Simulation summary

When IrSbS (Pmn21) is calculated with revPBE, the cell volume per atom is 20.1 Å³ per atom. Measurements on IrSbS (Pca21) find a volume of 18.23 Å³/atom (diffraction).
We ran SevenNet-0 (machine-learned potential) on Ir2 Ni3 Pd2 Pt1 Si4 (Pm) and found that its cell volume per atom is 13.3 Å³ per atom.
When ordered Bi$_{2}$S$_{1.5}$Se$_{1.5}$ (C2/m) is calculated with PBE+D3(BJ), the cell volume per atom is 26.9 Å³ per atom.
We ran PBE+D3(BJ) on Bi2 Mn1 Te4 (R$\bar{3}$m) and found that its cell volume per atom is 30.5 Å³ per atom. Measurements on it find a volume of 31.69 Å³/atom (diffraction).